Calculated properties

| Crystal | Symmetry | System | experiment | Method | Remark | Result |
|---|---|---|---|---|---|---|
| hexagonal WC | P-6m2 | - | formation enthalpy = -38 kJ/mol (298 K) | MACE-MPA-0 (a learned potential that was trained on PBE), at its own relaxed structure and not DFT's | - | enthalpy of formation -0.05 eV per atom |
| ZnCs2Ge3Te8 | P212121, #19 | - | - | BEEF-vdW | - | enthalpy of formation -0.43 eV per atom |
| chalcopyrite CdGeP2 | I-42d | - | electronic permittivity = 9.85 (chalcopyrite) | r2SCAN+D3 | - | optical dielectric constant 10.7 |
| antiferroelectric orthorhombic HfPbO3 | - | - | - | revTPSS | - | elastic constant C33 259 GPa; elastic constant C44 72.3 GPa; elastic constant C66 85.6 GPa |
| Li3N | P6/mmm | - | - | HSE | - | calculated minimum vertical gap between the valence and conduction bands 2.27 eV |
| inverse spinel In2MgS4 | Imma, #74 | at the r²SCAN equilibrium geometry | - | HSE | - | calculated bandgap 1.98 eV |
| NiYSb | F-43m, #216 | - | volume = 20.96 Å³/atom (diffraction) | GGA-PBE | - | V/N 21.5 Å³/atom |
| xenotime TmPO4 | - | - | formation enthalpy = -1965 kJ/mol (powder, 298.15 K, oxide-melt solution calorimetry) | PBE0 | - | enthalpy of formation -3.22 eV per atom |
| rock-salt BaSe | - | - | volume = 35.94 Å³/atom (diffraction) | r2SCAN+D3 | - | V/N 36.1 Å³/atom |
| delafossite InCuO2 | - | - | - | rev-vdW-DF2 | - | calculated minimum vertical gap between the valence and conduction bands 0.69 eV |
| cubic perovskite CoRbF3 | - | lattice parameters and atomic positions from r2SCAN+U | refractive index = 1.511 (at 589 nm) | GGA-PBEsol | on the structure from r²SCAN+U, of the electrons alone, at long wavelengths | refractive index 1.83; linear birefringence 0.000 |
| orthorhombic FeNdO3 | - | - | optical gap = 2.06 eV (orthorhombic) | HSE06+D3 | 4f levels left out | calculated minimum vertical gap between the valence and conduction bands 3.63 eV |
| tetragonal Pb2CsBr5 | - | based on the r²SCAN-rVV10 crystal structure | bulk modulus = 11.5 GPa (tetragonal layered, high-pressure diffraction) | RPA | Reuss's bound; only a stand-in for this quantity | bulk modulus 17 GPa |
| V2FeO4 | Fd-3m, #227 | - | volume = 10.79 Å³/atom (diffraction) | PBE0 | - | V/N 10.8 Å³/atom |
| OsGe2 | C2/m, #12 | - | - | B3LYP | - | calculated bandgap 0.72 eV |
| tetragonal Heusler SnFeRh2 | - | - | a = 4.15, c = 6.91 Å | OFR2 | - | lattice parameter along the a axis 4.099 angstrom; length of lattice vector c 7.008 angstrom |